DFT results

We ran TM on TiVSi2 in No. 10 and found that its energy of formation is -0.56 eV/atom. When Rb2SrOsO6 in Fm-3m (on the lattice of K2SrOsO6) is calculated with HSE06, the calculated smallest direct gap is 2.142 eV. We ran r2SCAN+D4 on Cd2Hg2ZnS5 in R3m (+0.75% biaxial strain in the (0001) plane) and found that its volume is 24.4 Å³/atom. When NiS in No. 225 is calculated with RPA@r2SCAN (remark: doubtful: it includes the strain energy of another functional's geometry), the energy of formation is -0.32 eV/atom. Measurements on NiS (millerite, R3m) find a formation enthalpy of -82 kJ/mol (298.15 K). When In3AlP2Sb2 in Cm is calculated with r2SCAN, the density is 4.908 g/cm³, the mean distance to the nearest neighbour is 2.564 Å, the lattice constant a is 14.39 Å, the lattice constant b is 4.308 Å, the lattice constant c is 7.508 Å and the β of the conventional cell is 100.3 °. We ran PET-OMAD-S (machine-learned potential) on stannite Cu2HgGeS4 (+1% biaxial strain in the (110) plane) and found that its lowest optical phonon at the zone centre (negative if imaginary) is 43.57 cm⁻¹. We ran PET-OMAD-S (machine-learned potential) on RuAl in No. 123 and found that its shear modulus (Hill average) is 98.77 GPa, its Young's modulus (Hill average) is 255.2 GPa, its highest zone-centre vibration of the computed cell is 354.9 cm⁻¹, its Poisson's ratio (Hill average) is 0.292, its longitudinal speed of sound in a polycrystal is 6.451 km/s and its transverse speed of sound in a polycrystal is 3.496 km/s. As measured, RuAl (Pm-3m) has a shear modulus of 106 GPa (polycrystal, experimental column of Table 8), a Young's modulus of 271 GPa (polycrystal, experimental column of Table 8) and a Poisson's ratio of 0.28 (polycrystal, experimental column of Table 8). When GaAsS3Se in P1 is calculated with MGGAC, the calculated band gap is 2.23 eV.